Computed values

Within GLLB-SC, a 2D form of Bi₃S₂Sb₃SeTe₆ (+1.6% biaxial strain in its plane) is found to have a theoretical direct band gap of 1.537 eV.

Fe3Si (Pm-3m) was studied in CHGNet 0.3.0 (machine-learned potential), where its volume per atom equals 11 A^3/atom. When Fe3Si (Fm-3m) is measured, the volume is 11.34 Å³/atom (diffraction).

Al₄AsP₃ (Amm2) was studied in LDA (remark: doubtful: it includes the strain energy of another functional's geometry), where its ΔEf equals -0.6 eV atom⁻¹.

Within PBE+D2, CuO (P42/mmc) (+1.5% biaxial strain in the (100) plane) is found to have a theoretical bandgap energy of 0.0 eV.